Calculated properties

Calculations on F18NbTa2Zn3 (space group Immm) with PET-MAD-S 1.6 (machine-learned potential) yield a V/N of 16.0 A^3/atom.
With r²SCAN+D3(BJ), we obtain for antimony phosphide (space group R3m) a V/N of 23.0 A^3/atom.
Calculations on AgCdMgSc3 (space group I4/mmm) with hybrid DFT (HSE06) yield a V/N of 21.7 A^3/atom.
With r²SCAN+D3(BJ)-ATM+SOC, we obtain for Cl2HLa (space group R3m) a V/N of 22.9 A^3/atom.
With hybrid DFT (HSE06), we obtain for Ga3VZn3 (space group R-3m) a V/N of 15.9 A^3/atom.
Calculations on Mn2SiGe (space group P21) with DFT (r2SCAN) (remark: doubtful) yield a V/N of 12.6 A^3/atom.
Calculations on In2Pt (space group I4/mcm) with DFT (PBEsol) yield a V/N of 20.1 A^3/atom. In the lab, In2Pt (Fm-3m) shows a volume of 21.48 Å³/atom (diffraction).
With DFT (r2SCAN), we obtain for ordered ZrAgSi1.25Ge0.75 (space group I-42m) a V/N of 17.4 A^3/atom.
With r²SCAN+SOC, we obtain for GaGeInTe3 (space group Fmm2) a V/N of 28.2 A^3/atom.
With hybrid DFT (HSE06), we obtain for Pb7S3Se4 (space group C2/m) a V/N of 28.2 A^3/atom.
With MACE-MPA-0 (machine-learned potential), we obtain for Mn2IrCo2NiGa2 (space group P-4m2) a V/N of 12.7 A^3/atom.
Calculations on NaSr4Ta3O12 (space group Im-3m) with DFT (r2SCAN) yield a V/N of 13.4 A^3/atom.
Calculations on Mn6Nb7 (space group R-3m) with PET-OMat-S (machine-learned potential) yield a V/N of 15.0 A^3/atom.
With DFT (PBEsol), we obtain for Ag8LaTe6 (space group R-3) a V/N of 25.1 A^3/atom.
Calculations on ordered Cd0.6Hg0.4Se (space group R3m) with PET-OMat-S (machine-learned potential) yield a V/N of 30.3 A^3/atom.
With DFT (PBEsol), we obtain for gamma-nickel a V/N of 10.4 A^3/atom. Experiment gives Ni (Fm-3m) a volume of 10.94 Å³/atom (diffraction).
With PET-OMat-S (machine-learned potential), we obtain for Sb3ScTeY3 (space group Amm2) a V/N of 28.8 A^3/atom.
With r²SCAN+rVV10, we obtain for CoPtNiSi3 (space group R3m) a V/N of 13.4 A^3/atom.
Calculations on Ba3Pd2Ag7 (space group R-3m) with PET-MAD-S 1.6 (machine-learned potential) yield a V/N of 23.0 A^3/atom.
Calculations on Au2La3Si4 (space group C2/m) with DFT (r2SCAN) yield a V/N of 22.8 A^3/atom.
Calculations on AgAuIn (space group P4/nmm) with MACE-MPA-0 (machine-learned potential) yield a V/N of 19.9 A^3/atom.
Calculations on AgPd5Zn4 (space group P4/mmm) with DFT (PBEsol) yield a V/N of 14.1 A^3/atom.
With DFT (PBEsol), we obtain for ordered CoAl0.75Ga1.25 (space group P-43m) a V/N of 14.5 A^3/atom.
Calculations on ordered Ta0.5Nb0.5S2 (space group P2/m) with rVV10 yield a V/N of 20.4 A^3/atom.
With DFT (PBEsol), we obtain for Al4CuNi (space group P-3m1) a V/N of 14.0 A^3/atom.
Calculations on copper molybdate (space group Cmcm) with PET-OMat-S (machine-learned potential) yield a V/N of 13.5 A^3/atom. When CuMoO4 (P-1) is measured, the volume is 12.68 Å³/atom (diffraction).
Calculations on scheelite-type yttrium orthovanadate with DFT (r2SCAN) yield a V/N of 11.8 A^3/atom. Experiment gives YVO4 (I41/amd) a volume of 13.28 Å³/atom (diffraction).
Calculations on La3Ni2N3SbP (space group Cmcm) with DFT (r2SCAN) yield a V/N of 17.1 A^3/atom.
With HSE06+D3, we obtain for S2Sb6Se4Te3 (space group P-1) a V/N of 28.7 A^3/atom.
With vdW-DF, we obtain for Mg8SiGe3 (space group Pm-3m) a V/N of 22.7 A^3/atom.
With OFR2, we obtain for Co6NiTi (space group Fm-3m) (remark: doubtful) a V/N of 10.8 A^3/atom.
Calculations on CaH6RuSr (space group F-43m) with DFT (LDA) yield a V/N of 10.6 A^3/atom.